Calculations on costibite (cobalt antimony sulfide) with PBE yield a density of states within about 0.2 eV of the Fermi level of 0.159 states/eV per atom. With PBEsol, we obtain for a (10-10) film of GaN (about 14 Å thick, with In for the outermost Ga) a calculated smallest direct gap of 0.550 eV. Calculations on ordered FeTe1.5S0.5 (Pm) with PBEsol yield a mean distance from Te to its 3 nearest neighbours of 2.492 Å and a mean distance from S to its 3 nearest neighbours of 2.338 Å. With r2SCAN, we obtain for the neutral O vacancy (V_{O}) (site 1 of 4) in TlCu2LaBa2O7 (Pmm2) (26 atoms/cell) a density of states within about 0.4 eV of the Fermi level of 0.121 states/eV per atom. Calculations on silver indium telluride (I-42d) with r2SCAN yield a volume of 34.1 Å³ per atom. As measured, it has a volume of 33.02 Å³/atom (diffraction). With LDA, we obtain for an In-for-Zr substitution (In_{Zr}) in ZrTiS3Se (P3m1) (site fraction 1/4) (remark: doubtful: it includes the strain energy of another functional's geometry) a substitution energy of 4.46 eV. Calculations on a (1 0 0)-oriented surface of GaSc2N3 (Cmc2_1) (16.1-Å-thick slab) with PBEsol yield a calculated band gap of 1.05 eV. With r2SCAN, we obtain for a (11-20)-oriented surface of HgCdSTe (R3m) (8.7-Å-thick slab) a calculated smallest direct gap of 1.211 eV.